BaAg2GeSSe3 (Cm), -0.75% uniaxial strain along [100]; r²SCAN; calculated band gap 0.5 eV
In4Al3P5As2 (R3m), external pressure of 4 GPa; N12 (remark: doubtful: the result may owe much to the strain of another method's geometry); calculated band gap 1.2 eV
NbWGaC (Pm); r²SCAN; calculated band gap 0.0 eV
Pb5SnS5Se (Pm), uniaxial strain ε = -2% along [100]; r²SCAN; calculated band gap 0.2 eV
C6H10N4O (P-1), external pressure of 0.5 GPa; LDA; calculated band gap 3.8 eV
HfFe4Zr (F-43m), on the lattice of HfFe4Pd; HSE06; calculated band gap 0.0 eV
NbIrCo2 (Amm2), uniaxial strain ε = -2% along [010]; optB88-vdW; calculated band gap 0.0 eV
NaAgS (Cmme); LDA; calculated band gap 2.0 eV
Ba2PbAl (R3m); r²SCAN; calculated band gap 0.0 eV
K2CAs2 (C2/m); HSE06; calculated band gap 2.0 eV
CrIn (Fd-3m); HSE06; calculated band gap 0.0 eV
cotunnite-type PbBr2 (Pnma); GW (G0W0 from r2SCAN); calculated band gap 4.3 eV; vs measured: band gap 4.23 eV (from exciton spectrum)
Y6Ga2O (Fm-3m); HSE06; calculated band gap 0.0 eV
SiSe2 (Ibam), at 4 GPa; LAK; calculated band gap 1.8 eV; vs measured: SiSe2 (phase not stated) at ambient pressure: band gap 2.4 eV
Zr6FeGaSn (P-6), -3% biaxial strain in the (0001) plane; GGA-PBEsol; calculated band gap 0.0 eV
In3GaAl2Sb6 (Pmm2); r2SCAN+D3(BJ); calculated band gap 0.6 eV
InB3P3As (Cm), external pressure of 2 GPa; TASK; calculated band gap 0.3 eV
Ba4CuAuSb2 (P4/mmm), with the lattice vectors of Ba4CuAuAs2; HSE06; calculated band gap 0.6 eV
Ta8Co2AlGa (P422); HSE06; calculated band gap 0.0 eV
SbGaO2Se (P4mm); HSE06; calculated band gap 1.6 eV
In4SiO8 (C2/m), external pressure of 16 GPa; HSE06; calculated band gap 3.2 eV
CdPb3S2SeTe (I4mm), with the lattice vectors of MgPb3S2SeTe; HSE06; calculated band gap 0.2 eV
Sn3SeSTe (C2/c); HSE06; calculated band gap 0.0 eV
GaAlBAs3 (Cm), with the lattice vectors of GaAlBP3; HSE06; calculated band gap 1.2 eV
Au7Ni2 (P-31m), -1.5% [1-100] uniaxial strain, lateral dimensions fixed; r²SCAN; calculated band gap 0.0 eV
3C-AlN, external pressure of 6 GPa; DD-PBE0; calculated band gap 5.1 eV; vs measured: AlN (zincblende, F-43m) at ambient pressure: band gap 5.4 eV (indirect)
SnAu (R-3m); HSE12 (remark: doubtful: it relaxed to a cell whose proportions differ from the given one's by over 8%); calculated band gap 0.0 eV; vs measured: SnAu (B8_1, P63/mmc): band gap 0 eV (a metal, no gap)
TiTa2NbS8 (P2/m), +1.8% shear, axes [100] and [001]; HISS; calculated band gap 0.0 eV
C10H4N4S4 (P21/c), external pressure of 2 GPa; HSE06+D3; calculated band gap 2.3 eV; vs measured: C10H4N4S4 (P21/c) at ambient pressure: optical gap 2.61 eV (powder, diffuse reflectance)
NaCaTlGe (F-43m), with the lattice vectors of NaCaTlSn; mBJ; calculated band gap 0.2 eV
anatase (TiO2); HSE06; calculated band gap 3.7 eV; vs measured: band gap 3.2 eV (anatase, bulk value)
SnGeSeTe (Pm), +1.5% (001) biaxial strain; GLLB-SC; calculated band gap 1.1 eV